DFT results

BeCN2 (P21/c); r²SCAN; density 2.70 g/cm³; energy above competing phases -80 meV/atom; cohesive energy 5.84 eV/atom
K3AgC3N3 (P-1); r²SCAN; calculated least direct gap 2.85 eV
CuCaO2Br (I4mm); r2SCANh; calculated band gap 0.00 eV
alpha-GaCuO2; r2SCANh; volume 10.8 Å³/atom; vs lab value: volume 11.32 Å³/atom (diffraction)
TcMnSr2O6 (I4/m); r2SCAN+U; density 5.82 g/cm³; energy above competing phases 14 meV/atom; states at Fermi level 0.37 per eV per atom
CuBeS2 (P-4m2); r2SCAN+rVV10; volume 15.6 Å³/atom
RbGeH3 (P21/m); G0W0@r2SCAN; calculated excess of the least direct gap over the band gap by G0W0, before the exciton 0.10 eV
IrRhEu2 (Fm-3m); r²SCAN; volume 21.1 Å³/atom
WSeBr4 (P-1); r2SCAN+rVV10; energy of formation -0.51 eV/atom
Cu3LiSeS (P21/m); r²SCAN; density 4.39 g/cm³; cohesive energy 3.56 eV/atom
Rh5B4 (P63/mmc); GGA-PBE; net moment 0.00 μB/atom
K2NiF4-type ZrBa2O4; the RPA on formation and cohesion (on PBEsol's orbitals); cohesive energy by the RPA 6.08 eV per atom
BiKCsAs (P212121); r2SCAN+rVV10; energy of formation -0.53 eV/atom
Ta3UC2N2 (P63/mmc); r²SCAN (remark: the magnetic order is undecided); net moment 0.32 μB/atom
V5Cr7O24 (P1); r2SCAN+U; net moment 0.53 μB/atom
Na2PdSb2 (Cmcm); HSE; calculated band gap 0.60 eV